HfZr2S5Te (P1) was studied in rev-vdW-DF2, where its harmonic mean of the directional hole effective masses equals 0.401 m_0.
Within LAK, Sn5Ge3O8 (P4mm) (remark: doubtful: it includes the strain energy of another functional's geometry) is found to have a ΔEf of -1.32 eV/atom.
Within rev-vdW-DF2, AlB4As3P2 (Fmm2) is found to have an average DOS within approximately ±0.2 eV of the Fermi level of 0.087 states/eV per atom.
Within evGW0@PBEsol, Pb4Ga4GeS12 (P-421c) is found to have a calculated energy gap of 3.05 eV. In experiments on Pb4Ga4GeS12 (P-421c), the band gap is 2.35 eV (tetragonal, approximate).
L10 CoPt (P4/mmm) (under biaxial strain of -1.5% in the (001) plane) was studied in HSE03 (remark: doubtful: the run may have ended in a false, metastable or unconverged electronic or spin state), where its magnetic moment per atom equals 1.29 μB/atom. When unstrained CoPt (P4/mmm) is measured, the net moment is 1.2 μB/atom.
Cd4HgSTe4 (Cm) was studied in r2SCAN, where its calculated energy gap equals 0.68 eV.
Within GW (G₀W₀@PBEsol), AgCN (R3m) (under biaxial strain of -0.5% in the (11-20) plane) is found to have a calculated energy gap of 5.53 eV.
MnFe2PdCo2 (P4mm) was studied in LDA, where its magnetic moment per atom equals 2.14 μB/atom.
CH4N2Se (Pmc21) ([100], [001] shear strain component = +1.8%) was studied in HSE06+D3, where its calculated lowest direct bandgap equals 4.038 eV, its harmonic mean of the directional hole effective masses equals 1.129 m_0, its E(ε) − E(0) equals -0.025 meV per atom and its stress in shear equals 0.008 GPa.
Within r2SCAN+rVV10, La2CoAlO6 (R-3) is found to have a harmonic mean of the directional hole effective masses of 3.355 m_0.
Within rev-vdW-DF2, AgAlO2 (Pna21) is found to have a calculated lowest direct bandgap of 1.047 eV.
Within EAM (force field), Mg4Pt2PdAg (R-3m) is found to have a lowest optical phonon frequency at Γ (imaginary shown as negative) of 65.47 cm^-1.